{"compound": "MgZnO2", "space_group": "P3m1", "system": "-2% uniaxial strain along [0001]", "method": "PBEsol", "remark": "without LO-TO splitting", "highest optical phonon frequency at Γ [cm⁻¹]": 541}
{"compound": "Y2RhZn", "space_group": "P4/mmm, #123", "method": "WC", "remark": "without LO-TO splitting", "highest optical phonon frequency at Γ [cm⁻¹]": 189}
{"compound": "perovskite potassium nickel trifluoride", "method": "PBEsol+U", "remark": "not the ground state; without LO-TO splitting", "highest optical phonon frequency at Γ [cm⁻¹]": 465, "experiment": "highest zone-centre phonon = 448 cm⁻¹ (at room temperature, by infrared reflectivity)"}
{"compound": "LiCdPtSn", "space_group": "F-43m, #216", "method": "PET-MAD-S 1.6 (machine-learned potential)", "remark": "without LO-TO splitting", "highest optical phonon frequency at Γ [cm⁻¹]": 305}
{"compound": "ordered Hg0.5Zn0.5S", "space_group": "P3m1, #156", "method": "PBE+D3(BJ)", "remark": "without LO-TO splitting", "highest optical phonon frequency at Γ [cm⁻¹]": 325}
{"compound": "rock-salt tin monophosphide", "system": "-4.5% uniaxial strain along [001]", "method": "MACE-MPA-0 (machine-learned potential)", "remark": "without LO-TO splitting", "highest optical phonon frequency at Γ [cm⁻¹]": 229}
{"compound": "indium monotelluride", "space_group": "P63/mmc, #194", "system": "-1.2% biaxial strain in the (0001) plane", "method": "PET-MAD-S 1.6+D3(BJ) (machine-learned potential)", "remark": "without LO-TO splitting", "highest optical phonon frequency at Γ [cm⁻¹]": 212}
{"compound": "cubic scandium mononitride", "system": "+3% biaxial strain in the (001) plane", "method": "PBE", "remark": "without LO-TO splitting", "highest optical phonon frequency at Γ [cm⁻¹]": 336, "experiment": "ScN (Fm-3m): highest zone-centre phonon = 340.7 cm⁻¹ (film, spectroscopic ellipsometry)"}